Calculated properties

HISS gives copper iron diselenide (#111) (using the r²SCAN-relaxed structure) a computed minimum direct band gap of 1.83 eV.
revPBE+D3 predicts that hcp scandium (#194) has a shear modulus (isotropic average) of 36.0 GPa, an effective isotropic Young modulus Y of 89.3 GPa, an isotropic Poisson's ratio of 0.241, a C11 of 110 GPa, a C12 of 39.1 GPa and a C13 of 27.8 GPa. In experiments on Sc (P63/mmc), the shear modulus is 29.4 GPa (α, hcp, 300 K), the Young's modulus is 79 GPa, the Poisson's ratio is 0.279 (polycrystal, 295 K), the C11 is 99.3 GPa (hcp, single crystal, 298 K), the C12 is 39.7 GPa (single crystal) and the C13 is 29.4 GPa (hcp, single crystal, 298 K).
vdW-DF3-opt2 gives Cu2NiSn (Fm-3m) a formation energy of 0.04 eV per atom. Experimentally, Cu2NiSn (alloy, Fm-3m) has a formation enthalpy of -56.39 kJ/mol (298 K, tin solution drop calorimetry).
DFT (PBE) predicts that CuSe3Br (#53) has a formation energy of -0.15 eV per atom.